Calculated properties

Formula; Space group; Case; Functional; Remark; Result; experiment
cubic AuAgIn; F4̄3m; -; DFT-PBEsol; -; Debye temperature (elastic) 48.34 K; -
zinc-blende ZnSe; F-43m; -0.75% biaxial strain in the (001) plane; r2SCAN+D3(BJ); -; calculated energy gap 1.94 eV; unstrained ZnSe (F-43m): band gap = 2.6 eV (0 K)
rock-salt barium monoxide; Fm3̄m; P = 1.5 GPa; DFT (LDA); -; "Hill-averaged Poisson ratio 0.305; longitudinal wave velocity of the polycrystalline aggregate 4.834 km s⁻¹; transverse sound velocity v_t of the polycrystalline aggregate 2.560 km s⁻¹; Debye temperature (elastic) 313.9 K"; "BaO (NaCl type, Fm-3m) at ambient pressure: Debye temperature = 291 K (from elastic constants); BaO (rock salt, Fm-3m) at ambient pressure: Poisson's ratio = 0.282 (280 K, adiabatic, Hill average of single-crystal constants, ultrasonic pulse), longitudinal speed of sound = 4.528 km/s (296 K, adiabatic, Hill average of single-crystal constants, ultrasonic pulse), transverse speed of sound = 2.43 km/s (298 K, adiabatic, Hill average of single-crystal constants, ultrasonic pulse)"
orthorhombic indium monoiodide; Cmcm; P = 1 GPa; DFT-PBEsol; -; B_0 27 GPa; -
zinc-blende CdS; F-43m; at 2 GPa; Stillinger-Weber (force field); -; average volume per atom 24.1 Å³/atom; CdS (F-43m) at ambient pressure: volume = 24.81 Å³/atom (diffraction)
tetragonal HfTi₃H₈; I4/mmm; -; TPSS; doubtful: it includes the strain energy of another functional's geometry; enthalpy of formation -0.55 eV/atom; -
WC-type molybdenum monophosphide; -; -1.5% uniaxial deformation along [11̄00]; DFT (LDA); -; calculated energy gap 0.00 eV; unstrained MoP (P-6m2): band gap = 0 eV (a metal, no gap)
tetragonal TiMoSi; I4₁md; -; DFT (LDA); -; average volume per atom 15.5 Å³/atom; -
CaF2-type cobalt disilicide; -; ε = +1.5% along [001], all other strain components zero; DFT-r2SCAN; -; "ρλ perpendicular to the c-axis 9.610 10⁻¹⁶ Ω m²; bulk resistivity × MFP, c direction 9.292 10⁻¹⁶ Ω m²; strain energy 2.230 meV per atom; stress along the uniaxial loading direction (positive for tension) 3.762 GPa"; -
rhombohedral sodium azide; -; (0001) plane strained biaxially by +1.6%; DFT-PBEsol; -; average volume per atom 14.9 Å³/atom; -
BGaP2; P-4m2; -; DFT-PBEsol; without LO-TO splitting; highest phonon wavenumber at q = 0 (without LO–TO splitting) 676 1/cm; -
MgO; Fm-3m; -; DFT-r2SCAN; -; average volume per atom 9.2 Å³/atom; volume = 9.34 Å³/atom (300 K, diffraction)